TlBaOBr [No. 12]; DFT (r2SCAN); electronic permittivity by r2SCAN 3.88
BaSiO3 [R-3m]; DFT (r2SCAN); electronic permittivity by r2SCAN 3.66
Sr2Bi2S5 [P-3m1]; DFT (r2SCAN); electronic permittivity by r2SCAN 7.49
NaCl-type KI; DFT (r2SCAN); electronic permittivity by r2SCAN 2.78; vs measured: electronic permittivity = 2.7 (table mostly at 300 K)
rhombohedral LaAlO3 [R-3c]; DFT (r2SCAN); electronic permittivity by r2SCAN 4.41; vs measured: electronic permittivity = 4.51 (perovskite, single crystal, FTIR reflectivity with factorized TO-LO fit)
chalcopyrite-type CuPN2; DFT (r2SCAN); electronic permittivity by r2SCAN 5.99
ordered Cd0.5Zn0.5Se0.5S0.5 [No. 160]; DFT (r2SCAN); electronic permittivity by r2SCAN 5.96
SrBr2·2H2O [C2/c]; DFT (r2SCAN); electronic permittivity by r2SCAN 3.01